DFT results

rhombohedral Mg₂Pd₃In (R-3m, No. 166) / r2SCAN, from the Fermi surface / mean plasma frequency: 4.81 eV
tetragonal Li₃VS₄ (I-42m, No. 121) / DFT-r2SCAN / magnetic moment: 0.00 μ_B/atom
orthorhombic Sc₂ZrO₅ (Cmcm, No. 63) / DFT-r2SCAN / density ρ: 4.01 g/cm³ / energy relative to competing phases: 20 meV per atom / energy of cohesion: 7.29 eV atom⁻¹
hexagonal LiSnN (P6₃mc, No. 186) / HSE06+D3 / enthalpy of formation: -0.28 eV atom⁻¹
orthorhombic SnGeO₄ (Cmmm, No. 65) / full matrix elements in PBEsol, on HSE06's bands / mobility of electrons from a full-matrix-element calculation: 410 cm² V⁻¹ s⁻¹
orthorhombic Nb₃B₄ (Immm, No. 71) / DFT-r2SCAN / V/N: 10.4 Å^3/atom [experimental value: volume = 10.97 Å³/atom (diffraction)]
triclinic LiSmMo₂O₈ (lithium samarium molybdate) (P1, No. 1) / DFT-HSE06 / density ρ: 5.11 g/cm³
orthorhombic Fe₅Ir₃ (Cmmm, No. 65) / r2SCAN+rVV10 / enthalpy of formation: -0.16 eV atom⁻¹